Simulation summary

Task: estimate the r²SCAN+rVV10 result for Br<sub>4</sub>Cl<sub>2</sub>In<sub>2</sub>Nb (space group C2/m, monoclinic).
Answer: mean atomic volume 29 Å³ per atom

Task: estimate the r2SCAN meta-GGA result for thorium(IV) selenite (space group P2<sub>1</sub>/c, monoclinic).
Answer: mean atomic volume 16 Å³ per atom

Q: What does r2SCAN meta-GGA give for intermetallic Ca<sub>2</sub>InSn (space group P4/mmm, tetragonal)?
A: The mean atomic volume is 28 Å³ per atom.

Task: estimate the r2SCAN meta-GGA result for intermetallic Ni<sub>5</sub>Zn<sub>4</sub>Al (space group P4/mmm, tetragonal).
Answer: mean atomic volume 12 Å³ per atom

Q: What does r²SCAN+U+rVV10 give for CsMn2PuBr8 (space group R-3)?
A: The mean atomic volume is 34 Å³ per atom.

Q: What does r2SCAN meta-GGA give for intermetallic TaNb<sub>2</sub>W (space group F-43m, cubic)?
A: The mean atomic volume is 17 Å³ per atom.

Task: estimate the r2SCAN meta-GGA result for lithium silver chloride (LiAg<sub>5</sub>Cl<sub>6</sub>) (space group C2/m, monoclinic).
Answer: mean atomic volume 21 Å³ per atom

Task: estimate the r2SCAN meta-GGA result for manganese platinum boride (Mn<sub>2</sub>Pt<sub>6</sub>B) (space group Fm-3m, cubic).
Answer: mean atomic volume 15 Å³ per atom

Q: What does r²SCAN+rVV10 give for rubidium copper protactinium telluride (RbCuPaTe<sub>3</sub>) (space group Cmcm, orthorhombic)?
A: The mean atomic volume is 33 Å³ per atom.

Q: What does r2SCAN meta-GGA give for Ca3SiP4 (space group Pnma)?
A: The mean atomic volume is 22 Å³ per atom.

Q: What does r²SCAN+rVV10 give for monoclinic Ca4Te2SeS (space group P2/m, no. 10)?
A: The mean atomic volume is 28 Å³ per atom.

Q: What does r2SCAN meta-GGA give for intermetallic Mg<sub>4</sub>PtAu (space group P4/mmm, tetragonal)?
A: The mean atomic volume is 21 Å³ per atom.

Task: estimate the r2SCAN meta-GGA result for intermetallic Y<sub>6</sub>CoAl<sub>2</sub> (space group Imm2, orthorhombic).
Answer: mean atomic volume 26 Å³ per atom

Q: What does r2SCAN meta-GGA give for francium rhenium oxide (Fr<sub>5</sub>ReO<sub>6</sub>) (space group C2/m, monoclinic)?
A: The mean atomic volume is 24 Å³ per atom.

Q: What does r2SCAN meta-GGA give for intermetallic La<sub>4</sub>Co<sub>2</sub>Ni<sub>5</sub> (space group P2/m, monoclinic)?
A: The mean atomic volume is 19 Å³ per atom.

In the lab, KClO2 (Cmcm) shows a volume of 18.07 Å³/atom (293 K, diffraction).
Task: estimate the r2SCAN meta-GGA result for potassium chlorite (space group Cmcm, orthorhombic).
Answer: mean atomic volume 18 Å³ per atom

Task: estimate the r2SCAN meta-GGA result for Ba2RuIrGa6 (space group Fm-3m).
Answer: mean atomic volume 23 Å³ per atom

Measurements on C3H9Cl3GaSb (Pnma) find a volume of 14.47 Å³/atom (173 K, diffraction).
Q: What does r²SCAN+rVV10 give for C<sub>3</sub>H<sub>9</sub>Cl<sub>3</sub>GaSb (space group Pnma, orthorhombic)?
A: The mean atomic volume is 14 Å³ per atom.

Experimentally, CaCr2O8P2 (C2/c) has a volume of 12.50 Å³/atom (diffraction).
Q: What does r²SCAN+U give for CaCr<sub>2</sub>O<sub>8</sub>P<sub>2</sub> (space group P-1, triclinic)?
A: The mean atomic volume is 12 Å³ per atom.

Q: What does r2SCAN meta-GGA give for intermetallic Sc<sub>2</sub>Mg<sub>2</sub>Rh<sub>3</sub> (space group R-3m, rhombohedral)?
A: The mean atomic volume is 18 Å³ per atom.

Task: estimate the r2SCAN meta-GGA result for strontium hafnium oxide (SrHf<sub>15</sub>O<sub>31</sub>) (space group P1, triclinic).
Answer: mean atomic volume 12 Å³ per atom

Q: What does r2SCAN meta-GGA give for strontium zirconium phosphide (SrZrP<sub>2</sub>) (space group R-3m, rhombohedral)?
A: The mean atomic volume is 23 Å³ per atom.

Q: What does r²SCAN+rVV10 give for H<sub>2</sub>Mg<sub>4</sub>O<sub>6</sub>Zn (space group P-3m1, trigonal)?
A: The mean atomic volume is 9 Å³ per atom.

Q: What does r2SCAN meta-GGA give for intermetallic Zr<sub>6</sub>RhCu<sub>5</sub> (space group Cmmm, orthorhombic)?
A: The mean atomic volume is 17 Å³ per atom.

Task: estimate the r2SCAN meta-GGA result for yttrium scandium palladium oxide (Y<sub>2</sub>ScPdO) (space group P4/mmm, tetragonal).
Answer: mean atomic volume 19 Å³ per atom

Task: estimate the r2SCAN meta-GGA result for intermetallic Y<sub>5</sub>Al (space group C2/m, monoclinic).
Answer: mean atomic volume 30 Å³ per atom

Q: What does r2SCAN meta-GGA give for Ca3Zr2TaN6 (space group C2/m)?
A: The mean atomic volume is 13 Å³ per atom.

Q: What does r2SCAN meta-GGA give for La4Co3Ge8 (space group Pmm2)?
A: The mean atomic volume is 20 Å³ per atom.

Q: What does r2SCAN meta-GGA give for copper zinc antimonide (Cu<sub>5</sub>ZnSb) (space group P4/mmm, tetragonal)?
A: The mean atomic volume is 14 Å³ per atom.

Task: estimate the r2SCAN meta-GGA result for Na2CeCu2Se4 (space group C2/m).
Answer: mean atomic volume 23 Å³ per atom

Q: What does r2SCAN meta-GGA give for MnZn5 (space group Cmmm)?
A: The mean atomic volume is 14 Å³ per atom.

Task: estimate the r2SCAN meta-GGA result for intermetallic ScTiZnAl (space group I-4m2, tetragonal).
Answer: mean atomic volume 17 Å³ per atom